Calculated properties

* Ga3AlRh4Li8 in P-43m, Hg_Ga, 1 in 6: AM05 N(E) within ~0.4 eV of EF 0.330 states/eV per atom
* Lu2SiO5 (LSO) in P2_1/c, Sn_Si, 1 in 4: N12-SX calculated largest spacing between adjacent energy levels near the Fermi level 4.463 eV, calculated energy of the lowest unoccupied state relative to the highest occupied state 4.463 eV [expt.: undoped Lu2SiO5 (C2/c): optical gap = 6.6 eV (8 K)]
* (010)-oriented Sc4CP2 surface in Pbam, 10.3 Å film: r²SCAN N(E) within ~0.2 eV of EF 0.841 states/eV per atom
* NbZr2HfTe8 in P-1, neutral V_Te (site 2 of 4), 24-atom cell: MS-PBEl N(E) within ~0.4 eV of EF 0.432 states/eV per atom
* InTiMg4 in Amm2: vdW-DF N(E) within ~0.4 eV of EF 0.785 states/eV per atom, electron spin polarization in an energy window around EF 12.50 %, maximum spin magnetic moment on a single atom 1.332 μB
* Ba2BiNbO6 in C2/m, (010) surface, 12.0 Å film: HSE06 calculated minimum direct band gap 3.742 eV [expt.: Ba2BiNbO6 (double perovskite, R-3): smallest direct gap = 3.24 eV (film, UV-vis transmission and reflection)]
* SrS3 (strontium trisulfide) in P-42_1m: mBEEF (remark: doubtful: it includes the strain energy of another functional's geometry) formation energy -1.12 eV/atom
* Al2In2PAs3 in Amm2, Se_As (site 1 of 2), 1 in 12: r²SCAN substitution energy E_sub 0.56 eV
* La2Zr2O5Te2 in I4/mmm, (101) surface, 12.2 Å film: HISS electron affinity 1.98 eV
* Sc6GeTe2S3 in C2: PBEsol K0 85 GPa
* (001)-oriented monoclinic wolframite-type copper tungstate surface, 10.0 Å film: r²SCAN (remark: not the ground state) maximum spin magnetic moment on a single atom 0.684 μB
* Y5InGa2 in Fmmm: r²SCAN a-axis lattice constant 10.98 angstrom, unit-cell parameter b 10.98 angstrom, c-axis length 14.34 angstrom